Simulation summary

Formula & Space group & Case & experiment & Functional & Remark & Result \\
\hline
VTaSe5 & I4mm & under 4.5 GPa & - & PBEsol & - & lattice parameter a 6.608 Å; c lattice constant 10.27 Å; calculated density 4.640 g cm⁻³; mean nearest-neighbor separation 2.270 Å; d_min(Ta–first shell) 2.297 Å; longest Ta–neighbour distance in the first coordination sphere 2.413 Å \\
BaSrPt2As2 & P-3m1 & - & - & PET-OMAD-S (machine-learned potential) & - & lowest ω_opt(Γ) (< 0 if imaginary) 45.44 cm⁻¹ \\
Mg2CuO3 & Immm & +1.6% uniaxial strain along [010] & - & PBE & - & lattice parameter a 3.003 Å; unit-cell parameter b 4.311 Å; c lattice constant 8.982 Å; calculated density 4.575 g cm⁻³; mean nearest-neighbor separation 2.113 Å; d_min(Mg–first shell) 2.104 Å \\
MoTaS4 & - & atomically thin sheet, in-plane εxx = εyy = +4.5% & - & r2SCAN & - & DOS near EF (about ±0.2 eV) 0.336 states/eV per atom \\
GaAlPAs & Pmc2_1 & under 1 GPa & - & PBEsol & doubtful & low-frequency dielectric constant 12 \\
LaB6 & Pm-3m & - & density = 4.76 g/cm³ (cubic, 298 K), a = 4.157 Å (diffraction) & PBEsol & - & calculated density 4.798 g cm⁻³; mean nearest-neighbor separation 1.848 Å; lattice parameter a 4.132 Å; average distance from the La site to its 24 nearest neighbors 3.036 Å \\
AlSc3N4 & Cmmm & biaxially strained by +1.6% in the (001) plane & - & PBEsol & - & lowest ω_opt(Γ) (< 0 if imaginary) 150.4 cm⁻¹ \\
Ni7Ge2Si2 & P3m1 & under 8 GPa & - & PBEsol & - & ΔV/V0 -3.744 % \\
Ru2CaSrO6 & Amm2 & - & - & PBEsol & - & E_f -1.9 eV/atom \\
AlGaPSb & Pmm2 & (010) plane strained biaxially by +2%, remaining dimensions unchanged & - & r2SCAN & - & ΔE vs. the undeformed cell 9.708 meV per atom; direction-averaged in-plane stress σip (positive for tension) 3.038 GPa \\
Ru4Ge3C & R3 & +0.5% uniaxial strain along [0001] & - & PBE & - & lowest ω_opt(Γ) (< 0 if imaginary) 117.3 cm⁻¹ \\
Ga3AlLi4O8 & P1 & (001) plane strained biaxially by +2.4%, remaining dimensions unchanged & - & HSE06@PBE & - & computed smallest direct gap 5.291 eV \\
Sc3InAlN5 & I4mm & +3% biaxial strain in the (110) plane & - & PET-MAD-S 1.6+D3(BJ) (machine-learned potential) & - & cell volume per atom 11 A^3/atom \\
Zr2HfSiO8 & I-4 & - & - & PBE & - & lowest ω_opt(Γ) (< 0 if imaginary) 97.85 cm⁻¹; average electronic part of the relative permittivity 4.880; direction-averaged n(0) 2.209; double refraction (ne − no) -0.070 \\
CuAl & R-3m & +2.4% axial strain along [0001] at fixed cross-section & - & PET-OMat-S (machine-learned potential) & - & ΔE vs. the undeformed cell 5.923 meV per atom; stress along the uniaxial loading direction (positive for tension) 5.535 GPa \\
AlTi2O4 & Fd-3m & under 9 GPa & - & PBE & - & DOS near EF (about ±0.4 eV) 0.468 states/eV per atom \\